Simulation summary

Sc3Ni2CuZn3 (P-62m); DFT-r2SCAN; cell volume per atom: 15.5 Å³ per atom
Zr2V3Ge4 (Pnma); DFT-r2SCAN; cell volume per atom: 15.9 Å³ per atom
Zr2AlSi2 (Immm); DFT-r2SCAN; cell volume per atom: 17.2 Å³ per atom
Cs3PaNp2Te6 (C2/m); r2SCAN+rVV10; cell volume per atom: 40.6 Å³ per atom
Rh2TiIn (P4/mmm); DFT-r2SCAN; cell volume per atom: 15.7 Å³ per atom
copper chromium disulfide (P3m1); DFT-r2SCAN; cell volume per atom: 16.4 Å³ per atom; vs experimental value: CuCrS2 (R3m): volume = 16.20 Å³/atom (4 K, diffraction)
BiNiON (P4/nmm); DFT-r2SCAN; cell volume per atom: 13.5 Å³ per atom
BaLaAuSeS2 (Cmcm); r2SCAN+rVV10; cell volume per atom: 26.9 Å³ per atom
NpSnF6 (Fm-3m); DFT-r2SCAN; cell volume per atom: 23.6 Å³ per atom
Sc2Rh4Pd2B (I4/mmm); DFT-r2SCAN; cell volume per atom: 14.3 Å³ per atom
lithium chromium pyrophosphate (P21); r2SCAN+U; cell volume per atom: 11.4 Å³ per atom; vs experimental value: volume = 11.33 Å³/atom (295 K, diffraction)
CuScSn2Se5 (Cmc21); r2SCAN+rVV10; cell volume per atom: 24.4 Å³ per atom